Simulation summary

- NiS3Sb in No. 12, external pressure of 1.5 GPa: DFT (LDA) volume 18.0 Å³/atom
- Al7LaN8 in No. 123: DFT (PBEsol) volume 9.9 Å³/atom
- Pb3ZrTi2O9 in Pm, -1.5% uniaxial strain along [010]: MACE-MPA-0+D3(BJ) (machine-learned potential) volume 13.6 Å³/atom
- HfZrN2 in P-6m2, +3.6% uniaxial strain along [0001]: DFT (PBEsol) volume 11.8 Å³/atom
- GeInO7ScSi in No. 1: DFT (PBE) volume 12.6 Å³/atom
- TaVO5 in Cm: PET-OMAD-S (machine-learned potential) volume 12.9 Å³/atom [observed: TaVO5 (Pnma): volume 16.19 Å³/atom (diffraction)]
- zinc-blende GaSb: DFT (r2SCAN) volume 28.8 Å³/atom
- AlGaNd2O6 in No. 148, +3% (0001) biaxial strain: DFT (PBEsol) volume 11.3 Å³/atom
- La3N3O4Ta2 in No. 119, -1.5% [110] uniaxial strain: PET-OMat-S (machine-learned potential) volume 14.3 Å³/atom
- CNZr2 in No. 166: vdW-DF2 volume 13.4 Å³/atom
- Ge3Si in R3m: GFN1-xTB (tight binding) volume 23.7 Å³/atom
- CdI2-type Se2Sn: optB88-vdW volume 27.4 Å³/atom [observed: volume 25.74 Å³/atom (diffraction)]